First-principles data

We ran DFT-PBE on trigonal Hf2NbZr3C3N3 (P31m, #157) and found that its volume is 12 Å³ per atom.
When monoclinic In2ScGa2AlN6 (Cm, #8) is calculated with RPBE (remark: doubtful: it includes the strain energy of another functional's geometry), the energy of mixing from In2Ga3AlN6 and In2Sc3AlN6 in the Cm structure is 13.27 meV/atom.
We ran PET-MAD-S 1.6 (machine-learned potential) on monoclinic ordered Hf0.5Zr0.5Si (P2_1/m, #11) and found that its formation energy is -0.9 eV per atom.
When an atomically thin sheet of ordered GaTe0.5S0.5 is calculated with DFT-PBE (remark: doubtful), the electron affinity is 4.1 eV.
We ran vdW-DF2 on the monoclinic TaVO5(010) surface (P2_1/m, #11) (3.7 Å film) and found that its ionization potential is 7.1 eV.
We ran AM05 on monoclinic ordered W0.5Mo0.5Si2 (C2/m, #12) and found that its density of states within about 0.2 eV of the Fermi level is 0.084 states/eV per atom.
When the (0001) surface of α-Ga2O3 (R-3c) (4.5 Å film) is calculated with HSE06@PBE, the ionization potential is 7.5 eV.
When spinel Fe2MnO4 (Fd-3m) is calculated with MACE-MPA-0 (machine-learned potential) (remark: not the ground state), the volume is 12 Å³ per atom. Measurements on it find a volume of 10.96 Å³/atom (diffraction).
When TiAl3O6 (R3) is calculated with DFT-PBEsol, the volume is 9 Å³ per atom.
We ran DFT-PBE on BaGa2As2 (P21/c) and found that its lattice constant a is 7.625 Å, its lattice constant b is 10.12 Å, its lattice constant c is 7.719 Å, its density is 5.274 g/cm³, its mean distance to the nearest neighbour is 2.701 Å and its β of the conventional cell is 115.6 °. Experiment gives BaGa2As2 (P21/c) a = 7.495 Å (single crystal, single-crystal X-ray diffraction, on the paper's own axes). Experiment gives BaGa2As2 (phase not stated) a density of 5.53 g/cm³ (200 K, calculated from X-ray cell).
When an atomically thin sheet of rhombohedral BiSbSeTe2 (R3m, #160) (2 layers) is calculated with PBEsol+D3, the cleavage energy is 0.6 J/m².
When VTaO4 (I-4m2) is calculated with DFT-PBEsol (remark: doubtful), the density of states within about 0.4 eV of the Fermi level is 0.473 states/eV per atom and the spin polarisation near the Fermi level is 90.18 %.